Task: estimate the LAK result for ZnCdSn$_2$O$_6$ (space group R3) (remark: doubtful: it includes the strain energy of another functional's geometry).
Answer: formation enthalpy -1.83 eV atom⁻¹

Q: What does r²SCAN give for BaFeMn2O6 (space group C2/m)?
A: The total magnetic moment per atom is 1.20 μB per atom.

Task: estimate the PBE result for BePb4SSe4 (space group I4mm) (remark: doubtful).
Answer: effective mass of electrons 0.38 m0

Q: What does revPBE give for MnCoPd$_2$ (space group Pmmm)?
A: The total magnetic moment per atom is 1.59 μB per atom.

Task: estimate the PBE+D3(BJ) result for W2Mo2SeTe7 (space group Pm) (+1% biaxial strain in the (001) plane).
Answer: DOS within ~0.4 eV of E$_F$ 0.348 states/eV per atom, strain-induced change in total energy 2.219 meV atom⁻¹ and mean biaxial stress (tension positive) 1.516 GPa

Q: What does MEAM (force field) give for FeCoMn$_2$ (space group F$\bar{4}$3m) (-2% equibiaxial strain in (111))?
A: The strain-induced change in total energy is 10.36 meV atom⁻¹ and the mean biaxial stress (tension positive) is -7.240 GPa.

Q: What does PBE give for C54-TiSi$_2$?
A: The mean atomic volume is 14.2 Å³/atom.
In experiments on it, the volume is 14.14 Å³/atom (diffraction).

Task: estimate the PBE result for C14 Laves phase TaCo$_2$.
Answer: formation enthalpy -0.21 eV atom⁻¹

Task: estimate the PBEsol result for WSiAs (space group P4/nmm).
Answer: DOS within ~0.2 eV of E$_F$ 0.505 states/eV per atom, Voigt–Reuss–Hill shear modulus 84.85 GPa, Young's modulus E in the Hill approximation 220.9 GPa, C$_{11}$ 241.8 GPa, C$_{12}$ 164.1 GPa and C$_{13}$ 137.8 GPa

Q: What does CHGNet 0.3.0 (machine-learned potential) give for 27R-SiC?
A: The mean atomic volume is 10.5 Å³/atom.
Experiment gives SiC (R3m) a volume of 10.34 Å³/atom (27-layer polytype, diffraction).

Q: What does PBE+U give for Cu$_2$CoO$_2$F (space group P$\bar{3}$m1)?
A: The mean atomic volume is 10.4 Å³/atom.

Task: estimate the PBE+D3(BJ) result for a 2D sheet of CdBr$_2$.
Answer: ionization energy 7.21 eV

Q: What does r²SCAN give for CdZnSSe (space group P3m1)?
A: The mean atomic volume is 24.0 Å³/atom.

Q: What does LDA give for Na$_5$AgF$_6$ (space group P2/m) (+0.8% [100] uniaxial strain)?
A: The calculated lowest direct band-gap energy E$_{dir}$ is 2.233 eV.

Q: What does PBE+U give for EuPd4B4 (space group P42/n)?
A: The total magnetic moment per atom is 0.79 μB per atom.

Task: estimate the PBE result for Pb$_4$HgSnS$_6$ (space group P$\bar{3}$m1).
Answer: length of lattice vector a 4.189 Å, lattice parameter c 20.35 Å, mass per unit volume 7.198 g cm⁻³ and mean nearest-neighbour distance 2.935 Å